First-principles data

compound  space group  system  method  remark  result  experimental value
Mo(110) with one threefold-site O atom per two top-layer Mo atoms (2×1 periodicity)  -  surface Mo atom (bonded to O and 10 Mo, and to 2 O and Ru of the adsorbate; 1.0 Å below the adsorbate-free surface's top heavy atom) beside reacted RuO4 (split into O3Ru (on Mo) and O (on Mo)), areal coverage of 0.89 per square nanometer  PBEsol ΔSCF on r2SCAN+rVV10 geometries  its lab check passed, but had no case like this; other products may be lower  BE(Mo 3d5/2) relative to the Fermi edge with single-line experimental calibration 228.36 eV; XPS chemical shift of Mo 3d5/2 from the substrate component 0.47 eV  -
an extra Sc atom in amorphous Al2O3  -  charge +2, Fermi level at mid-gap, mean over cells' lowest sites  HSE06 on r2SCAN geometries  not checked against measurements; a learned potential made the glass; an electronic state is unsure; charge or spin leaves the guest in some cells  dissolution energy with respect to a free Sc atom -6.35 eV  -
loss of one H atom from adsorbed N(CH3)3 to the surface, forming CH3N(CH2)CH3* and H*, on Al-terminated Al3Ti(110)  -  -  r2SCAN+rVV10//rev-vdW-DF2  not checked against measurements  ΔE of reaction with adsorbates at infinite separation 0.31 eV  -
EtSH adsorbed on Si(111), with one Cl on each top Si atom  -  coverage 0.87 per nm², intact  RPBE-D3//r2SCAN+rVV10  not checked against measurements  adsorption energy, negative when adsorption is favourable -0.26 eV  -
interstitially dissolved H at the [001] symmetric tilt Σ5 (210) boundary in CsCl-type NiAl  -  1 solute atom per 0.73 nm²  RPBE  not checked against measurements  lowest segregation energy relative to an interstitial site in bulk NiAl (negative = favored) -0.62 eV  -
W (110), bare  -  reaction Hf(NMe2)4 → C8H23HfN4* + H* (by C-H scission; Hf(NMe2)4 = tetrakis(dimethylamido)hafnium) at a full inhibitor layer of pyridine (bound by pyridine → C5H4N* + ½ H2; 4.7 per nm²), simulation cell cross-section 1.48 nm²  r2SCAN+rVV10  not checked against measurements; the inhibitors move aside, over an unknown barrier  transition-state energy referenced to the reactants at infinite separation 1.49 eV; E_a from the adsorbed state 2.18 eV; increase in TS energy caused by the inhibitor, relative to the uninhibited surface, each at its best site 5.11 eV; reaction energy before product desorption, relative to the separated reactants 0.72 eV  -
gas-phase reaction Rh(MeCp)(chd) → Rh(MeCp) + chd  -  chd: 1,3-cyclohexadiene  a collision-limit estimate on CCSD(T)//PBE0-D3(BJ)  not checked against measurements  log₁₀ of the upper-bound high-pressure-limit rate coefficient in s⁻¹ at 200 °C -19.2; log₁₀ of the upper-bound high-pressure-limit rate coefficient in s⁻¹ at 300 °C -12.2; log₁₀ of the upper-bound high-pressure-limit rate coefficient in s⁻¹ at 400 °C -7.3  -
tetragonal Zr3Al2  P4_2/mnm, No. 136  -  r2SCAN  -  lattice parameter a 7.658 Å; cell parameter along the c axis 6.984 Å  a = 7.632, c = 6.997 Å
gas-phase ion-pair formation e⁻ + SiCpF → SiF⁺ + Cp⁻ + e⁻  -  -  B2GP-PLYP-D3(BJ)//ωB97X-D3(BJ)  not checked against measurements  thermochemical threshold at 0 K 8.81 eV  -
removal of one neutral oxygen atom from gaseous Ta(O)H⁻ to leave TaH⁻  -  -  ωB97M-V//ωB97X-D3(BJ)  not checked against measurements  ΔE_diss(0 K) 8.47 eV  -
YAu2  I4/mmm  r2SCAN structure  PBEsol + Boltzmann transport with a constant mean free path  the same calculation in r2SCAN missed its lab check; the mean Hall coefficient's sign depends on the scattering that is assumed  low-field ordinary Hall constant at 295 K for a field applied along the a direction (positive if hole-like) -1.72 ×10⁻¹⁰ m³/C; low-field ordinary R_H (295 K, H ∥ c) 3.11 ×10⁻¹⁰ m³/C; directional mean of the ordinary Hall coefficient for ω_cτ ≪ 1 at 295 K (R_H < 0 for electrons) -0.108 ×10⁻¹⁰ m³/C  -
zinc-blende InP  F-43m  S on P's site, charge +1  r2SCAN  -  distance of the sulfur atom from its nominal lattice position 0.00 Å  -
otherwise unpassivated GaN(11-20) surface  -  reaction CH3* + H* → CH4(g) (recombinative desorption) at two bonded surface atoms (Ga-CH3 and N-H), periodic surface cell, 1.14 nm²  RPBE//r2SCAN+rVV10  not checked against measurements  energy change of reaction, final state = separated products 0.35 eV; energy change of reaction up to the adsorbed products 0.52 eV; energy required to desorb the gaseous product -0.17 eV  -
orthorhombic Pbcn Hf0.5Zr0.5O2  -  in-plane cell vectors of the polar phase's (111) plane scaled by +3% biaxial strain, own orientation of lowest energy, one special quasi-random Hf16Zr16O64 cell  HSE06 on r2SCAN+rVV10 geometries  not checked against measurements  calculated band-gap energy 6.1 eV  -
gaseous HfCl(NMe2)3⁻  -  doublet, anion of: chlorotris(dimethylamido)hafnium  ωB97X-D3(BJ)  the ion is at best metastable  widest N–Hf–N angle 133 degrees  -
Br⁻ + ZrO⁺ ion-pair channel of gas-phase ZrOBr under electron impact  -  -  ωB97M-V//ωB97X-D3(BJ)  not checked against measurements  thermochemical threshold at 0 K 7.53 eV  -
the gas-phase reaction Al(nBu)Cl2 → AlCl2 + nBu  -  -  a collision-limit estimate on ωB97M-V//PBE0-D3(BJ)  not checked against measurements  log₁₀ of the upper-bound high-pressure-limit rate coefficient in s⁻¹ at 200 °C -18.1; log₁₀ of the upper-bound high-pressure-limit rate coefficient in s⁻¹ at 300 °C -11.4; log₁₀ of the upper-bound high-pressure-limit rate coefficient in s⁻¹ at 400 °C -6.7  -
α-cristobalite SiO2(101) with 4.9 single silanols per nm²  -  ordered monolayer of the aminosilane C10H17NSi (O-H* + R-SiMe2(NMe2) → O-SiMe2R* + HNMe2, R = phenyl), 2.45 molecules per nm², 2 per cell  r2SCAN+rVV10 on rev-vdW-DF2 geometries  not checked against measurements  per-molecule reaction energy ΔE_r (from the uncoated surface and gaseous reactant, ΔE_r < 0 favorable) -1.09 eV  -
N2 on freestanding 1L-MoS2  -  associative (non-dissociative) adsorption at 0.72 nm⁻²  RPBE-D3//r2SCAN+rVV10  not checked against measurements  adsorption energy, negative when adsorption is favourable -0.11 eV  -
dissociative electron capture by gaseous PH2(SiH3) to give PH(SiH3)⁻ and atomic hydrogen  -  -  CCSD(T)//ωB97X-D3(BJ)  not checked against measurements  thermochemical threshold at 0 K 1.59 eV  -
clean RuAl(110)  -  surface Ru atom (bonded to H, 6 Al and 4 Ru, and to C of the adsorbate; 0.1 Å above the adsorbate-free surface's top heavy atom; one of 2 alike) beside reacted Ru(EtCp)2 (split into C14H17Ru (on Al and Ru) and H (on Ru)), areal coverage of 1.00 per square nanometer  PBEsol ΔSCF on r2SCAN+rVV10 geometries  its lab check passed, but had no case like this; other products may be lower  XPS chemical shift of Ru 3d5/2 from the substrate component 0.19 eV  -
4H-SiC (P63mc) with Sb on 0.781% of the Si sites (3.8×10²⁰ cm⁻³)  -  periodic array of neutral dopants, site beside 4 C (hexagonal), at the undoped r2SCAN lattice, site symmetry 3m, no spin-orbit coupling  r2SCAN  the same calculation in HSE06 missed its lab check; another form is close in energy, and other methods may prefer it  calculated doping-induced band gap change between the host-like band edges -0.025 eV  -
gaseous AlH2  -  name: aluminium dihydride  ωB97M-V//ωB97X-D3(BJ)  -  energy change of the cation on relaxation from the neutral geometry -0.84 eV; energy of the relaxed anion relative to the anion at the neutral geometry -0.31 eV  -
loss of one I atom from adsorbed SiF2I2 to the surface, forming SiF2I* and I*, on Si-terminated MoSi2(112) in the tetragonal phase  -  -  harmonic transition-state theory on rev-vdW-DF2  this method missed its lab check on barriers  decadic logarithm of the forward rate coefficient in s⁻¹ at 200 °C 10.2; decadic logarithm of the forward rate coefficient in s⁻¹ at 300 °C 10.6; decadic logarithm of the forward rate coefficient in s⁻¹ at 400 °C 10.9; log10(k_rev/s⁻¹) at 300 °C, per site at unit coverages -2.3; log10 of the reaction probability per incident gas molecule at 300 °C -2.0  -